According to DFT (r2SCAN), In2RhBa (Cmcm, No. 63) has an atomic volume of 26 A^3/atom.
According to MACE-MPA-0 (machine-learned potential), Pd2B (Pnnm, No. 58) has an atomic volume of 13 A^3/atom. As measured, Pd2B (Pnnm) has a volume of 12.47 Å³/atom (diffraction).
According to r2SCAN+rVV10, Pt8Ni (I4/mmm) has an atomic volume of 15 A^3/atom.
At the PET-MAD-S 1.6 (machine-learned potential) level, CdSn5Se6 (C2/m, No. 12) shows an atomic volume of 27 A^3/atom.
According to DFT (r2SCAN), GaAl3Ru2 (C2, No. 5) has an atomic volume of 14 A^3/atom.
At the PET-OMAD-S (machine-learned potential) level, wurtzite AlAs shows an atomic volume of 23 A^3/atom. In experiments on AlAs (F-43m), the volume is 22.67 Å³/atom (diffraction).
At the DFT (r2SCAN) level, Sn2Ge2Si9C (Cm, No. 8) shows an atomic volume of 20 A^3/atom.
At the PBEsol+U level, MnMgRbCsF6 (Pmmm, No. 47) shows an atomic volume of 15 A^3/atom.
At the DFT (PBEsol) level, SrSc4Ni5 (P4/mmm) shows an atomic volume of 16 A^3/atom.
According to MACE-MPA-0 (machine-learned potential), Heusler AlCo2Nb (Fm-3m, No. 225) has an atomic volume of 13 A^3/atom.
At the HSEsol level, Pd4NiIr4 (Imm2, No. 44) shows an atomic volume of 14 A^3/atom.
According to DFT (r2SCAN), CuGeAsSe (R3m, No. 160) has an atomic volume of 22 A^3/atom.
According to PET-OMAD-S (machine-learned potential), PdPt2LaSi2 (P-3m1, No. 164) has an atomic volume of 18 A^3/atom.
According to rVV10, HfW2O8 (P-3m1) (remark: doubtful: it relaxed to a cell whose proportions differ from the given one's by over 8%) has an atomic volume of 16 A^3/atom.
According to DFT (r2SCAN), Cu4As (I4/m, No. 87) has an atomic volume of 13 A^3/atom.
At the SevenNet-l3i5 (machine-learned potential) level, Fe3Si4 (C2/m, No. 12) shows an atomic volume of 12 A^3/atom.
According to DFT (r2SCAN), SrLaPt2P2 (P-3m1) has an atomic volume of 22 A^3/atom.
According to DFT (PBEsol), SnAg4Ba2Ge3 (Amm2, No. 38) has an atomic volume of 23 A^3/atom.
According to r2SCAN+SOC, WMoU2N8 (I4/mmm, No. 139) has an atomic volume of 11 A^3/atom.
At the DFT (r2SCAN) level, Al2Mo2TaW3 (Pmm2, No. 25) shows an atomic volume of 16 A^3/atom.
According to SevenNet-l3i5 (machine-learned potential), MnNi3La2Si4 (P-4m2, No. 115) has an atomic volume of 16 A^3/atom.
At the DFT (r2SCAN) level, Fe4Si7Ge (Imm2, No. 44) shows an atomic volume of 15 A^3/atom.
According to PET-OMat-S (machine-learned potential), CoSmSb2 (P4/nmm, No. 129) has an atomic volume of 23 A^3/atom.
According to DFT (r2SCAN), In4Rh (P4/mmm, No. 123) has an atomic volume of 24 A^3/atom.
According to HSE12s, Ga3AlIr4Ba8 (R3m, No. 160) has an atomic volume of 37 A^3/atom.
At the r2SCAN+rVV10 level, TaRhNiZn (I-4m2) shows an atomic volume of 14 A^3/atom.
At the PET-OMAD-S (machine-learned potential) level, Pd2Au5AgHg (Cm) shows an atomic volume of 17 A^3/atom.
At the DFT (r2SCAN) level, Ni4CoSi10 (I4/m, No. 87) shows an atomic volume of 13 A^3/atom.
According to PET-OMAD-S (machine-learned potential), ZnHg2Cd2S5 (Cm, No. 8) has an atomic volume of 24 A^3/atom.
At the DFT (r2SCAN) level, ZrRbKCl4Br2 (I-4, No. 82) shows an atomic volume of 31 A^3/atom.
At the DFT (PBEsol) level, Cu2Ti3Hf (P4mm, No. 99) shows an atomic volume of 16 A^3/atom.
According to GAM, Pb3Hg2Mg2GeAs8 (C2, No. 5) has an atomic volume of 31 A^3/atom.